ordered PbSi$_{1.5}$Ge$_{0.5}$C$_2$ (I-4m2) by TM → V/N 15.0 Å³/atom
ordered Y$_2$In$_{0.5}$Ga$_{0.5}$N$_3$ (P2/m) by HSE06 hybrid DFT → V/N 13.3 Å³/atom
HfGeO$_4$ (C222$_1$) by MACE-MPA-0 (machine-learned potential) → V/N 25.3 Å³/atom; vs experimental value: HfGeO4 (I41/a): volume = 10.34 Å³/atom (diffraction)
TaAu$_3$SeTe$_3$ (R3m) by DFT-LDA → V/N 28.1 Å³/atom
Sr$_3$Al$_2$As$_4$ (strontium aluminum arsenide) (C2/c), +0.75% biaxial strain in the (100) plane by r2SCAN meta-GGA → V/N 27.3 Å³/atom
ordered In$_{0.5}$Ga$_{0.25}$Al$_{0.25}$Sb$_{0.25}$As$_{0.75}$ (P1) by rev-vdW-DF2 → V/N 28.0 Å³/atom
VMo (Cmmm) by DFT (PBEsol) → V/N 14.1 Å³/atom
ordered Sn$_{0.2}$Si$_{0.8}$C (Imm2) by PET-OMAD-S (machine-learned potential) → V/N 11.3 Å³/atom
TiCo$_5$ intermetallic (P-62m) by EAM (force field) → V/N 12.1 Å³/atom
RuWO$_4$ (ruthenium tungsten oxide) (I4$_1$md) by DFT (PBEsol) → V/N 10.8 Å³/atom
Mg$_4$Te$_3$O (P-43m) by DFT-LDA → V/N 25.1 Å³/atom
CdSnZn$_2$Te$_4$ (cadmium tin zinc telluride) (C2/m), +2% biaxial strain in the (010) plane by PET-OMat-S (machine-learned potential) → V/N 27.7 Å³/atom
hexagonal MoSi$_2$ by HISS → V/N 13.0 Å³/atom; vs experimental value: MoSi2 (I4/mmm): volume = 13.42 Å³/atom (diffraction)
KMgSbCl6 (P312) by r2SCAN+D3(BJ)-ATM → V/N 28.9 Å³/atom
CaO$_2$ (calcium oxide) (Immm), at 5 GPa by vdW-DF-cx → V/N 12.2 Å³/atom
ordered Mo$_{0.75}$W$_{0.25}$O$_3$ (P1), +1.5% biaxial strain in the (001) plane by DFT (PBEsol) → V/N 13.7 Å³/atom
ordered Cd$_{0.5}$Zn$_{0.5}$Te (P3m1) by PET-OMAD-S+D3(BJ) (machine-learned potential) → V/N 29.9 Å³/atom
PO$_2$ (Im-3) by SCAN+rVV10 → V/N 13.9 Å³/atom
Ba2LaRuO6 (P-1, no. 2), +1% (100) biaxial strain by HSE06 hybrid DFT (remark: not the ground state) → V/N 15.7 Å³/atom; vs experimental value: unstrained Ba2LaRuO6 (P-1): volume = 15.59 Å³/atom (diffraction)
CsIrSe$_2$ (cesium iridium selenide) (R3m) by r2SCAN meta-GGA → V/N 25.7 Å³/atom
HfNb$_4$ intermetallic (C2/m) by HSE06 hybrid DFT → V/N 18.7 Å³/atom
In$_3$BN$_4$ (P-43m) by PET-OMat-S (machine-learned potential) → V/N 12.8 Å³/atom
In$_7$P$_6$As (R3m) by GFN1-xTB (tight binding) → V/N 26.8 Å³/atom
Cu2CdSiSe4 (Pmn21), +1% uniaxial strain along [100] by HSE06 hybrid DFT → V/N 22.8 Å³/atom